Calculated properties

Formula, Space group, Functional, Remark, Result, expt.
PdSe, P4_2/mmc, DFT (r2SCAN), without scattering by electrons, "lattice thermal conductivity along the a axis at 300 K from the Boltzmann transport equation with r2SCAN 17.48 W m-1 K-1; phonon thermal conductivity along b at 300 K from r²SCAN Boltzmann transport calculations 17.48 W m-1 K-1; κ_L along c at 300 K (r2SCAN-BTE) 12.05 W m-1 K-1; isotopically pure average lattice thermal conductivity at 300 K (r2SCAN, BTE) 16.20 W m-1 K-1; largest principal value of the r2SCAN BTE lattice thermal conductivity tensor at 300 K 17.48 W m-1 K-1", -
A15 V3Pt(210) surface, -, DFT (r2SCAN), -, WF 4.30 eV, -
CaCu2O4, I41/a, "AMSET without the carriers' screening of phonons (r²SCAN's bands fitted to HSE06's, with spin-orbit coupling)", -, "n-type carrier mobility at 600 K computed with AMSET 7 cm²/(V s); n-type PF_max at 600 K calculated with AMSET 8.3 μW/(cm K²); thermoelectric power from AMSET for 10¹⁹ electrons/cm³ at 600 K -461 μV K⁻¹; ZT at optimal n-type doping (T = 600 K, assumed κ_L) 0.40; AMSET-calculated n-type mobility at 600 K along the axis with the second-highest mobility 8 cm²/(V s); electron POP scattering rate at 600 K (undoped crystal) 115.4 per ps", -
Th3Si2, P4/mbm, DFT (r2SCAN), -, calculated band-gap energy 0.00 eV, -
HfGeO4, I4_1/a, r²SCAN+rVV10, -, average volume per atom 10.3 Å³/atom, volume 10.34 Å³/atom (diffraction)
L10 TiGa, P4/mmm, DFT (r2SCAN), -, crystal density 6.33 g/cc; signed distance to the hull of all other phases (positive above) -18 meV atom⁻¹; energy of cohesion 4.29 eV/atom; electronic density of states at the Fermi level N(E_F) 0.61 per eV per atom, -
CsKTe(101) surface, P4/nmm, r²SCAN+rVV10, -, surface formation energy 0.25 J/m², -
α-LiAlO2, R-3m, DFT (r2SCAN), -, "lattice thermal conductivity along the a axis at 300 K from the Boltzmann transport equation with r2SCAN 30.41 W m-1 K-1; phonon thermal conductivity along b at 300 K from r²SCAN Boltzmann transport calculations 30.41 W m-1 K-1; κ_L along c at 300 K (r2SCAN-BTE) 10.87 W m-1 K-1; r2SCAN BTE mean free path Λ_50 at 50% thermal conductivity accumulation at 300 K 15.5 nm; isotopically pure average lattice thermal conductivity at 300 K (r2SCAN, BTE) 24.86 W m-1 K-1; proportion of heat-carrying phonon scattering due to four-phonon interactions in an r2SCAN BTE calculation at 300 K 15.3 %", "LiAlO2 (P41212): thermal conductivity 13.5 W/(m K) (300 K, experimental value quoted from Ortiz et al.)"